First-principles data

[PBEsol] tetragonal ordered BaZr0.5Ti0.5O3 in P4/mmm, No. 123, under 12 GPa pressure: length of lattice vector a = 4.021 Å, c = 7.976 Å, theoretical density = 6.564 g cm⁻³, ⟨d_NN⟩ = 2.133 Å, shortest center-to-vertex distance in the Ba coordination polyhedron = 2.781 Å, longest Ba–neighbour distance in the first coordination sphere = 2.884 Å
[PBEsol] Co3Ni3Cd2N2 in Pmmm, +1.5% uniaxial strain along [100]: length of lattice vector a = 3.787 Å, lattice parameter b = 3.775 Å, c = 7.665 Å, theoretical density = 9.179 g cm⁻³, ⟨d_NN⟩ = 2.052 Å, shortest center-to-vertex distance in the N coordination polyhedron = 1.888 Å
[PBEsol] orthorhombic ordered CsAg4Te1.5Se1.5 in Pmm2, No. 25: length of lattice vector a = 4.384 Å, lattice parameter b = 10.76 Å, c = 8.854 Å, theoretical density = 6.955 g cm⁻³, ⟨d_NN⟩ = 2.806 Å
[PBE] cubic Fe5ZnO8 (iron zinc oxide) in F-43m, No. 216: length of lattice vector a = 8.463 Å, theoretical density = 5.178 g cm⁻³, ⟨d_NN⟩ = 1.964 Å
[PBEsol] orthorhombic ordered Hf0.5Ti0.5TaSi2 in Pmmm, No. 47, under 5 GPa pressure: length of lattice vector a = 3.580 Å, lattice parameter b = 4.486 Å, c = 7.491 Å, theoretical density = 9.669 g cm⁻³, ⟨d_NN⟩ = 2.572 Å, shortest center-to-vertex distance in the Ta coordination polyhedron = 2.574 Å
[r2SCAN] monoclinic Ga2NAs in Cm, No. 8: length of lattice vector a = 13.39 Å, lattice parameter b = 3.590 Å, c = 8.581 Å, theoretical density = 5.730 g cm⁻³, ⟨d_NN⟩ = 2.121 Å, ∠(a, c) of the conventional cell = 105.7 deg
[PBE] tetragonal Ag-Cu-Al compound AgCu11Al4 in P-4m2, No. 115, (001) biaxial strain, ε = +0.5%: length of lattice vector a = 3.708 Å, c = 15.19 Å, theoretical density = 7.274 g cm⁻³, ⟨d_NN⟩ = 2.619 Å, shortest center-to-vertex distance in the Cu coordination polyhedron = 2.614 Å, longest Cu–neighbour distance in the first coordination sphere = 2.753 Å
[PBEsol] Cs3ZnCl5 in I4/mcm: length of lattice vector a = 9.131 Å, c = 14.35 Å, theoretical density = 3.562 g cm⁻³, ⟨d_NN⟩ = 2.783 Å, shortest center-to-vertex distance in the Cs coordination polyhedron = 3.385 Å, longest Cs–neighbour distance in the first coordination sphere = 3.769 Å [observed: a = 9.242, c = 14.493 Å (292 K, diffraction)]
[PBE] monoclinic ordered In0.8Ga0.2P0.2Sb0.8 in Cm, No. 8, (010) biaxial strain, ε = +2%: length of lattice vector a = 15.34 Å, lattice parameter b = 4.488 Å, c = 11.32 Å, theoretical density = 5.142 g cm⁻³, ⟨d_NN⟩ = 2.715 Å, shortest center-to-vertex distance in the Sb coordination polyhedron = 2.720 Å
[r2SCAN] ordered MgBr1.5Cl0.5, ultrathin sheet: length of lattice vector a = 3.763 Å, lattice parameter b = 6.464 Å, ⟨d_NN⟩ = 2.589 Å, geometric thickness (center to center of the outermost atoms) = 3.865 Å
[PBEsol] tetragonal Sr2NbTiO6 (strontium niobium titanium oxide) in P4/mmm, No. 123, (001) biaxial strain, ε = +0.5%: length of lattice vector a = 5.619 Å, c = 3.960 Å, theoretical density = 5.472 g cm⁻³, ⟨d_NN⟩ = 2.144 Å, shortest center-to-vertex distance in the Nb coordination polyhedron = 1.980 Å, longest Nb–neighbour distance in the first coordination sphere = 1.995 Å
[PBE] TiSn2S6 (titanium tin sulfide), ultrathin sheet: length of lattice vector a = 3.606 Å, lattice parameter b = 18.99 Å, ⟨d_NN⟩ = 2.516 Å, geometric thickness (center to center of the outermost atoms) = 2.973 Å